First-principles data

GeSi3Sn2 (Cm) / r²SCAN (remark: doubtful: it includes the strain energy of another functional's geometry) / formation energy: 0.12 eV per atom
CrCuS2(11-20) surface (R3m), slab thickness = 3.5 Å / PBEsol / largest spin moment on one atom: 2.538 μB
Al2CS(11-20) surface (R3m), slab thickness = 6.9 Å / HSE06 / calculated band gap: 1.91 eV
GeSiW(110) surface (I4mm), slab thickness = 6.9 Å / PBEsol / calculated band gap: 0.00 eV
VS2 (P-3m1), sheet, 2 layers / r2SCAN+D3(BJ) / density of states within about 0.2 eV of the Fermi level: 0.738 states/eV per atom
AlCuNi (I4mm) / r²SCAN / density of states within about 0.2 eV of the Fermi level: 0.432 states/eV per atom / mean Fermi velocity: 6.781 10⁵ m/s
CrNbO4(100) surface (I-4m2), slab thickness = 5.8 Å / AM05 / magnetic moment: 0.46 μB per atom
Hf2S3Se5Sn2 (Cm), nanosheet, number of layers: 1 / r2SCAN+D3(BJ) / electron affinity: 5.13 eV
NbSe4W (P-6m2), V_Se⁰ (next to 3 W), 24-atom simulation cell, with respect to the elemental phases / rVV10 / formation energy: 3.27 eV
B2 AlCo / LDA (VWN) / density of states within about 0.2 eV of the Fermi level: 0.432 states/eV per atom / mean Fermi velocity: 3.239 10⁵ m/s
ordered GeS0.5Se0.5 (P21/m), nanosheet, 2 monolayers / rev-vdW-DF2 / ionization energy: 4.88 eV; vs measured: GeS0.5Se0.5 (alloy, Pnma): ionisation energy 5.6 eV (XPS)
Sn3Y(111) surface (Pm-3m), slab thickness = 8.0 Å / PBEsol (remark: doubtful: it includes the strain energy of another functional's geometry) / surface energy: 0.40 J/m²
Cs2Rb2Au7Sn2 (R3m) / PET-OMat-S (machine-learned potential) / transverse speed of sound in a polycrystal: 1.135 km/s / elastic Debye temperature: 119.2 K
CHf3N3Zr(11-20) surface (R3m), slab thickness = 4.9 Å / PBE / surface energy: 3.00 J/m²
HgSSeZn (R3m) / HSE06@PBE / calculated band gap: 1.21 eV
NiPdSi2(010) surface (Pmn21), slab thickness = 16.1 Å / r²SCAN / work function: 4.85 eV